First-principles data

OsSe2 [Pa-3] / PET-MAD (a learned potential that was trained on r²SCAN), at its own relaxed structure and not DFT's / mean atomic volume: 18 Å^3/atom [experimental value: volume = 17.52 Å³/atom (diffraction)]
beta-SrCN2 / AM05 / mean atomic volume: 17 Å^3/atom [experimental value: volume = 17.12 Å³/atom (293 K, diffraction)]
GdNi [Cmcm, no. 63] / rVV10 / mean atomic volume: 21 Å^3/atom [experimental value: volume = 20.66 Å³/atom (diffraction)]
beta-NaFeO2-type ZnGeN2 / PBE0 / mean atomic volume: 11 Å^3/atom [experimental value: volume = 11.40 Å³/atom (diffraction)]